Computed values

c-In2O3
functional: r²SCANh
ΔHf: -1.85 eV atom⁻¹
experiment: formation enthalpy -925.79 kJ/mol (cubic, 298.15 K)

MAX-phase Ti2GeC
functional: vdW-DF2
ΔHf: -0.66 eV atom⁻¹

zinc-blende GaN [F-43m]
functional: rev-vdW-DF2
ΔHf: -0.56 eV atom⁻¹
experiment: GaN (P63mc): formation enthalpy -130 kJ/mol, or -0.67 eV per atom (a quantity whose measured values have been debated)

PbFeO(BO3) [Pnma]
functional: revPBE+D3
remark: D3 may have made this false
ΔHf: -1.59 eV atom⁻¹

SrMgSnSe4 [Fdd2]
functional: PBEsol
ΔHf: -1.09 eV atom⁻¹

Cs2CrO4 [Pnma]
functional: BEEF-vdW, with its ensemble's spread
ΔHf: -2.11 eV atom⁻¹
experiment: formation enthalpy -2.12 eV/atom (298 K, thermochemical tables)

Heusler Ru2MnGa, on the r2SCAN structure
functional: RPA
remark: from α-Mn
ΔHf: -0.30 eV atom⁻¹

GdSi [Pnma]
functional: PBE0
ΔHf: -0.83 eV atom⁻¹

CoCO3 [R-3c]
functional: HSEsol
ΔHf: -1.57 eV atom⁻¹
experiment: formation enthalpy -713 kJ/mol (298 K)

rocksalt CsH [Fm-3m]
functional: r²SCAN+rVV10
ΔHf: -0.29 eV atom⁻¹
experiment: formation enthalpy -54.19 kJ/mol, or -0.2808 eV/atom (powder, 298.15 K, National Bureau of Standards evaluation of thermochemical measurements)

fergusonite LaNbO4 [C2/c]
functional: revPBE+D3
ΔHf: -3.08 eV atom⁻¹

rocksalt SrTe [Fm-3m]
functional: r2SCAN
ΔHf: -2.04 eV atom⁻¹

K2EuGeSe5 [P21/c]
functional: BEEF-vdW
ΔHf: -1.06 eV atom⁻¹

rock-salt CaO [Fm-3m]
functional: r2SCAN
ΔHf: -3.22 eV atom⁻¹
experiment: formation enthalpy -635 kJ/mol (298 K, Kubaschewski thermochemical tables)

CeRu2Si2 [I4/mmm]
functional: HSE06
ΔHf: -1.07 eV atom⁻¹

Ru2VGe [Fm-3m]
functional: r²SCAN+rVV10
ΔHf: -0.43 eV atom⁻¹

Fe3Al2Si3O12 [Ia-3d]
functional: LAK
ΔHf: -2.58 eV atom⁻¹
experiment: formation enthalpy -5261.3 kJ/mol (almandine, 298 K)

Ba4Ag3Ge20 [Pm-3n]
functional: r²SCAN+D3
ΔHf: -0.30 eV atom⁻¹

tetragonal BaTiO3 [P4mm]
functional: r2SCAN
ΔHf: -3.41 eV atom⁻¹
experiment: formation enthalpy -1659.8 kJ/mol (298 K)

Pb7O4(BO3)Br3 [C2/c]
functional: PBEsol
ΔHf: -1.31 eV atom⁻¹

PbTaSe2 [P-6m2]
functional: PBE+D3
ΔHf: -0.67 eV atom⁻¹

1T-PdTe2
functional: PBEsol
ΔHf: -0.37 eV atom⁻¹
experiment: formation enthalpy -75.75 kJ/mol (298.15 K, solution calorimetry)

Sc5Ga3 [P63/mcm]
functional: revTPSS
ΔHf: -0.57 eV atom⁻¹
experiment: formation enthalpy -475 kJ/mol (give or take 0.021, by high-temperature direct synthesis calorimetry)

BiPS4 [Ibca]
functional: BLYP
ΔHf: -0.26 eV atom⁻¹